Simulation summary

- ZrTiVN3 (P3m1): DFT (r2SCAN) cell parameter a 3.068 Å, c-axis length 7.419 Å, crystallographic density Dx 6.371 g/cc, average nearest-neighbor distance 2.136 Å, shortest center-to-vertex distance in the Zr coordination polyhedron 2.229 Å, maximum first-shell bond length around zirconium 2.252 Å
- RhCu2Al4 (Cmmm), +2% biaxial strain in the (001) plane: DFT (r2SCAN) cell parameter a 6.200 Å, b 8.255 Å, c-axis length 3.992 Å, crystallographic density Dx 5.492 g/cc, average nearest-neighbor distance 2.549 Å, shortest center-to-vertex distance in the Cu coordination polyhedron 2.529 Å
- Rb4ZnCdPbSn (Cm): hybrid DFT (HSE06) cell parameter a 8.654 Å, b 11.56 Å, c-axis length 6.782 Å, crystallographic density Dx 4.140 g/cc, average nearest-neighbor distance 3.299 Å, angle between the a and c axes of the conventional cell 90.92 °
- MgCu2SiSSe3 (Cm), -0.8% biaxial strain in the (001) plane: hybrid DFT (HSE06) cell parameter a 7.877 Å, b 7.907 Å, c-axis length 6.697 Å, crystallographic density Dx 4.386 g/cc, average nearest-neighbor distance 2.279 Å, shortest center-to-vertex distance in the Cu coordination polyhedron 2.302 Å
- YMn3Ga9 (C2/m), -1.5% uniaxial strain along [001]: DFT-PBEsol cell parameter a 5.091 Å, b 12.56 Å, c-axis length 6.522 Å, crystallographic density Dx 7.514 g/cc, average nearest-neighbor distance 2.549 Å, shortest center-to-vertex distance in the Mn coordination polyhedron 2.498 Å
- Rh7Sn3 (C2/m), +1.5% uniaxial strain along [010]: DFT (r2SCAN) cell parameter a 14.21 Å, b 4.108 Å, c-axis length 5.549 Å, crystallographic density Dx 11.48 g/cc, average nearest-neighbor distance 2.696 Å, shortest center-to-vertex distance in the Sn coordination polyhedron 2.623 Å
- GeSi5 (P-3m1), +1% uniaxial strain along [0001]: DFT (r2SCAN) cell parameter a 3.868 Å, c-axis length 19.14 Å, crystallographic density Dx 2.854 g/cc, average nearest-neighbor distance 2.374 Å, shortest center-to-vertex distance in the Si coordination polyhedron 2.367 Å, maximum first-shell bond length around silicon 2.411 Å
- wurtzite-stannite Ag2HgSnSe4, +2% uniaxial strain along [001]: DFT (r2SCAN) cell parameter a 8.421 Å, b 7.437 Å, c-axis length 7.245 Å, crystallographic density Dx 6.228 g/cc, average nearest-neighbor distance 2.592 Å, shortest center-to-vertex distance in the Hg coordination polyhedron 2.660 Å [experiment: Ag2HgSnSe4 (Pmn21): a = 8.461, b = 7.34, c = 6.99 Å (diffraction, on the paper's own axes); unstrained Ag2HgSnSe4 (orthorhombic, Pmn21): density 6.523 g/cm³ (calculated from X-ray data)]